DFT results

| crystal | space group | case | method | remark | result | experiment |
|---|---|---|---|---|---|---|
| PbSiGe2 | P3m1 | - | PBE | - | electronic DOS g(E_F) 0.162 states/eV per atom; average band velocity magnitude at E_F 3.659 10⁵ m/s | - |
| ordered Ba0.5Ca0.5SnO3 | Pm, monoclinic | - | LDA | doubtful | directionally averaged hole effective mass (harmonic mean) 1.091 m0 | - |
| ordered Ba0.8Sr0.2ZrO3 | Cmmm, orthorhombic | - | r²SCAN | doubtful | directionally averaged hole effective mass (harmonic mean) 1.300 m0 | - |
| cubic CdF2 | - | - | LDA | doubtful: it includes the strain energy of another functional's geometry | formation energy per atom -2.4 eV per atom | formation enthalpy -164.9 kcal/mol (298 K) |
| intermetallic MnFeNi2 | Imm2, orthorhombic | ε_biax = +1% in the (001) plane | PBEsol | - | distance from manganese to the furthest atom in its first coordination sphere 2.495 Å; relative change in the (001) interplanar spacing -1.062 % | - |
| intermetallic NiAu3Pb2 | Pmna, orthorhombic | - | PBE | - | average volume per atom 21 Å3/atom | - |
| S3 Sb2 | C2/m, monoclinic | - | r²SCAN | doubtful: it includes the strain energy of another functional's geometry | formation energy per atom -0.3 eV per atom | S3 Sb2 (antimonite, Pnma): formation enthalpy -34.656 kcal/mol (298 K) |
| 1T-HfSe2 | P-3m1 | - | LDA | - | minimum optical phonon frequency ω_min at the Γ point (imaginary modes negative) 92.95 1/cm | - |
| ordered CuCl0.25I0.75 | Cm, monoclinic | - | GFN1-xTB (tight binding) | - | m_e* 0.23 m0 | - |
| TiGeSi2O8 | P3m1 | on the lattice of ZrGeSi2O8 | LDA | - | theoretical minimum direct band gap 3.889 eV | - |
| ordered SnS0.75Se0.25 | C2/m, monoclinic | - | r²SCAN | - | formation energy per atom -0.4 eV per atom | - |
| ordered CuIn0.5Al0.5O2 | P-6m2, hexagonal | under an applied pressure of 6 GPa | PBEsol | - | a-axis lattice constant 3.013 Å; cell length c 23.00 Å; ρ 6.112 g/cm3; mean nearest-neighbour (NN) spacing 1.876 Å; shortest center-to-vertex distance in the In coordination polyhedron 2.113 Å; distance from indium to the furthest atom in its first coordination sphere 2.114 Å | - |
| ordered Hg0.5Zn0.5Te | P-4m2, tetragonal | - | PBE+D3(BJ) | - | formation energy per atom -0.2 eV per atom | - |
| Ni3CoB4 | Pm | - | PBE | - | theoretical E_g 0.0 eV | - |
| BaSrZr2O6 | Fm-3m | on the lattice of BaSrTi2O6 | PBEsol | - | Poisson's ratio (Hill) 0.311; longitudinal acoustic velocity (polycrystalline average) 8.568 km s⁻¹; polycrystalline shear wave velocity 4.489 km s⁻¹; elastic-constant Debye temperature T_D 649.5 K | - |
| intermetallic PtPb4 | P4/nbm, tetragonal | under an applied pressure of 3 GPa | PBEsol | - | average volume per atom 25 Å3/atom | PtPb4 (P4/nbm) at ambient pressure: volume 26.55 Å³/atom (diffraction) |
| Pt2GeSi | Pmc21 | - | LDA | - | distance from silicon to the furthest atom in its first coordination sphere 2.940 Å | - |
| zirconium aluminum carbide Zr5Al2C3 | R-3m, rhombohedral | - | PBE | doubtful: it includes the strain energy of another functional's geometry | formation energy per atom -0.8 eV per atom | - |
| Sn3N4 | I-43d | - | MACE-MPA-0 (machine-learned potential) | - | average volume per atom 15 Å3/atom | - |
| ordered Cd0.5Zn0.5Se0.5Te0.5 | Pmm2, orthorhombic | ε_biax = -2.4% in the (100) plane | PBEsol | without LO-TO splitting | highest optical phonon frequency at Γ 199 1/cm | - |
| hafnium oxide HfO2 | P42/nmc, tetragonal | ε_biax = -1.2% in the (100) plane | PET-MAD-S 1.6 (machine-learned potential) | - | minimum optical phonon frequency ω_min at the Γ point (imaginary modes negative) -42.78 1/cm | - |
| wurtzite SiGe | P63mc | - | Tersoff (force field) | - | average volume per atom 21 Å3/atom | - |
| As1 Sb3 | Cm, monoclinic | - | rVV10 | doubtful | average DOS within approximately ±0.2 eV of the Fermi level 0.090 states/eV per atom | - |
| intermetallic YPtCu4 | F-43m, cubic | - | PBEsol | - | theoretical E_g 0.0 eV | - |